We ran PET-OMAD-S (machine-learned potential) on Ge2SSe in R-3m and found that its formation energy is -0.26 eV/atom.
We ran HSE03 on the rubidium magnesium arsenide RbMg4As3 in No. 123 (lattice parameters set to RbMg4Sb3 values) and found that its calculated smallest direct gap is 1.464 eV.
We ran DFT (r2SCAN) on intermetallic NbPt in No. 123 and found that its density is 14.80 g/cm³, its mean distance to the nearest neighbour is 2.804 Å, its lattice constant a is 2.804 Å, its lattice constant c is 4.109 Å and its mean distance from the Pt site to its 12 nearest neighbours is 2.838 Å.
We ran PET-OMat-S+D3(BJ) (machine-learned potential) on rhombohedral BaO3Ti in No. 160 and found that its mean lattice thermal conductivity at 300 K is 7.142 W/(m K), its lattice thermal conductivity across the c axis at 300 K is 7.566 W/(m K), its lattice thermal conductivity along the c axis at 300 K is 6.294 W/(m K) and its mean lattice thermal conductivity at 300 K with a single isotope of each element is 7.171 W/(m K). As measured, BaO3Ti (P4mm) has a thermal conductivity of 4.8 W/(m K) (250 K), a thermal conductivity of 5.5 W/(m K) (in the basal plane, 300 K, steady state) and a thermal conductivity of 4 W/(m K) (along c, 300 K, steady state).
We ran DFT (r2SCAN) on the calcium vanadium oxide CaV2O4 in No. 227 (remark: doubtful: the run may have ended in a false, metastable or unconverged electronic or spin state; without LO-TO splitting) and found that its highest zone-center phonon frequency is 679 cm-1.
When intermetallic TaPt in No. 129 is calculated with EAM (force field) (remark: doubtful: it relaxed to a cell whose proportions differ from the given one's by over 8%), the lowest optical phonon at the zone centre (negative if imaginary) is 91.35 cm⁻¹.
We ran MACE-MPA-0 (machine-learned potential) on intermetallic TiMn2Ga in No. 225 (-1.2% isotropic strain within the (001) plane) and found that its energy relative to the unstrained cell is 2.120 meV/atom and its mean in-plane stress, positive in tension is -2.080 GPa.
When ordered Sc0.5Al0.5N in No. 123 (at p = 4.5 GPa) is calculated with DFT (PBEsol) (remark: without LO-TO splitting), the highest zone-center phonon frequency is 649 cm-1.
We ran DFT (PBEsol) on intermetallic PtAg2Zn3 in No. 123 and found that its density of states within about 0.2 eV of the Fermi level is 0.244 states/eV per atom.
When the manganese iron hafnium antimonide Mn2FeHf3Sb6 in No. 162 is calculated with DFT (PBEsol), the volume is 20.9 Å³/atom.
We ran PET-OMAD-S (machine-learned potential) on Ge3RuSiW in No. 8 and found that its bulk modulus is 176 GPa.
When the barium indium gallium oxide Ba6InGaO10 in No. 121 (-1.5% isotropic strain within the (001) plane) is calculated with DFT (PBEsol), the density of states within about 0.4 eV of the Fermi level is 1.021 states/eV per atom, the energy relative to the unstrained cell is 2.486 meV/atom and the mean in-plane stress, positive in tension is -1.698 GPa.
When the strontium magnesium selenide SrMgSe2 in No. 166 (+1.5% isotropic strain within the (0001) plane) is calculated with DFT (r2SCAN), the energy relative to the unstrained cell is 3.464 meV/atom and the mean in-plane stress, positive in tension is 1.486 GPa.
We ran DFT (PBEsol) on intermetallic WMnFeAl in No. 216 and found that its volume is 12.2 Å³/atom.
We ran DFT (LDA) on the lead germanide Pb3Ge5 in No. 25 and found that its density of states within about 0.2 eV of the Fermi level is 0.170 states/eV per atom, its shear modulus (Hill average) is 25.81 GPa, its Young's modulus (Hill average) is 66.27 GPa, its Poisson's ratio (Hill average) is 0.284, its longitudinal speed of sound in a polycrystal is 3.375 km/s and its transverse speed of sound in a polycrystal is 1.855 km/s.
When AlAs2Ga2P in No. 156 is calculated with DFT (PBEsol) (remark: doubtful), the mean electronic relative permittivity is 11.69 and the long-wavelength refractive index (mean over directions) is 3.418.
We ran DFT (r2SCAN) on intermetallic Y3Ni2Ag in No. 123 and found that its density is 6.590 g/cm³, its mean distance to the nearest neighbour is 2.956 Å, its lattice constant a is 3.429 Å, its lattice constant c is 10.54 Å and its mean distance from the Ag site to its 8 nearest neighbours is 3.127 Å.
When intermetallic CoPtCu10 in No. 12 (at p = 3 GPa) is calculated with DFT (PBEsol), the density of states within about 0.4 eV of the Fermi level is 0.576 states/eV per atom, the spin polarisation near the Fermi level is -42.37 % and the largest spin moment on one atom is 1.311 μB.
When the barium lutetium silver selenide BaLuAgSe3 in No. 63 is calculated with hybrid DFT (HSE06), the volume is 26.7 Å³/atom.
When AgAuGeSe4Zn in No. 82 is calculated with DFT (LDA) (remark: doubtful: the cell and its end members may not have kept one structure), the energy of mixing from Ag2ZnGeSe4 and Au2ZnGeSe4 in the I-4 structure is 0.498 meV/atom.
We ran DFT (r2SCAN) on the strontium magnesium silicide SrMgSi in No. 131 and found that its density of states within about 0.2 eV of the Fermi level is 0.143 states/eV per atom.
When the lithium scandium rhodium phosphide LiScRhP in No. 216 is calculated with DFT (PBEsol), the bulk modulus is 137 GPa.
When the barium silver fluoride BaAgF6 in No. 166 is calculated with DFT (r2SCAN), the calculated band gap is 0.00 eV.
We ran DD-RSH-CAM+SOC on ordered Cs0.2Na0.8Cl in No. 71 and found that its calculated smallest direct gap is 8.320 eV.